Calculated properties

At the an estimate of Ce³⁺'s light (PBEsol ΔSCF and a learned potential's force constants) level, Cs₂RbLuH₆ (I4/m) shows a predicted Stokes shift ΔS of the Ce³⁺ activator of 0.41 eV and an estimated bandwidth of each component of the Ce³⁺ emission doublet at 300 K of 379 meV. According to an estimate of Ce³⁺'s light (PBEsol ΔSCF and a learned potential's force constants), Sr₂Ca(BO₃)₂ (C2/m) has a predicted Stokes shift ΔS of the Ce³⁺ activator of 0.49 eV and an estimated bandwidth of each component of the Ce³⁺ emission doublet at 300 K of 304 meV. According to an estimate of Ce³⁺'s light (PBEsol ΔSCF and a learned potential's force constants), NaGdO2 (R-3m) has a predicted Stokes shift ΔS of the Ce³⁺ activator of 0.15 eV and an estimated bandwidth of each component of the Ce³⁺ emission doublet at 300 K of 162 meV. According to an estimate of Ce³⁺'s light (r2SCAN+U ΔSCF and a learned potential's force constants), Cs₂NaYBr₆ (I4/m) has a predicted Stokes shift ΔS of the Ce³⁺ activator of 0.09 eV and an estimated bandwidth of each component of the Ce³⁺ emission doublet at 300 K of 118 meV. According to an estimate of Ce³⁺'s light (PBEsol ΔSCF and a learned potential's force constants), CaLu₂O₄ (Pnma) (site: Lu) has a predicted Stokes shift ΔS of the Ce³⁺ activator of 0.27 eV and an estimated bandwidth of each component of the Ce³⁺ emission doublet at 300 K of 220 meV.